Computed values

Calculations on BaPd2Cu3 (P6/mmm, no. 191) with hybrid DFT (HSE06) yield a DOS within ~0.4 eV of E_F of 0.241 states/eV per atom.
With hybrid DFT (HSE06), we obtain for the (1 1 0) surface of orthorhombic BaVS3 (5.7 Å film) (remark: doubtful) a theoretical band gap E_g of 0.70 eV.
Calculations on the neutral V_As defect (site 2 of 2) in Rb2As3 (Fmmm, no. 69) (30-atom cell) with r2SCAN+rVV10 yield a theoretical largest energy gap near the Fermi level of 0.363 eV and a theoretical energy separation between the highest filled and lowest empty states of 0.093 eV.
Calculations on the (1 0 0) surface of Cd2SnGeAs4 (I-4, no. 82) (9.0 Å film) with DFT (PBEsol) yield a surface energy γ of 0.63 J/m².
Calculations on CaMgY2 (P4/mmm, no. 123) with rev-vdW-DF2 yield a theoretical band gap E_g of 0.00 eV.
Calculations on SrO2 (Immm, no. 71) with r2SCAN+rVV10 yield a volume of 15.0 Å³ per atom. Measurements on SrO2 (I4/mmm) find a volume of 13.76 Å³/atom (diffraction).
Calculations on the (1 0 1) surface of Y4AgZn (P4/mmm, no. 123) (10.2 Å film) with DFT (r2SCAN) yield a mean nearest-neighbour distance of 3.059 Å, a z_max − z_min of the slab's atomic positions of 9.043 Å and a minimum atomic pair distance r_min of 3.009 Å.
Calculations on Ga6P5As (C2, no. 5) with DFT (PBEsol) yield a heat of formation of -0.39 eV atom⁻¹.
With hybrid DFT (HSE06), we obtain for the (110) surface of MoCo2Al (Fm-3m) (6.2 Å film) (remark: doubtful) a WF of 4.58 eV.
Calculations on In3NSb2 (I-4m2, no. 119) with DFT (PBEsol) yield a DOS within ~0.4 eV of E_F of 0.301 states/eV per atom.
With DFT (r2SCAN), we obtain for the (010) surface of Pd4Au3Sn2 (C2/m) (8.3 Å film) a theoretical band gap E_g of 0.00 eV.
With hybrid DFT (HSE06), we obtain for the Ca_Mg defect in MgHgO2 (R-3m, no. 166) (1 in 13) a substitution energy of -0.62 eV.
With hybrid DFT (HSE06), we obtain for the O_N defect in UN2 (Fm-3m, no. 225) (1 in 32) (remark: doubtful) a total magnetization of the cell of 0.000 Bohr magnetons and a largest atomic spin magnetic moment of 0.000 Bohr magnetons.
With hybrid DFT (HSE06), we obtain for the (1 1 0) surface of Zr2TiNbN4 (P4mm, no. 99) (11.1 Å film) (remark: doubtful: it includes the strain energy of another functional's geometry) a surface energy γ of 1.30 J/m².
Calculations on the (1 1 0) surface of MgSc5Ir4 (P4/mmm, no. 123) (8.9 Å film) with r2SCAN+SOC yield a DOS within ~0.2 eV of E_F of 0.680 states/eV per atom.
With BLYP, we obtain for the neutral In_i defect in Mg3Rh3In (R-3m, no. 166) (28-atom cell) a DOS within ~0.4 eV of E_F of 0.279 states/eV per atom.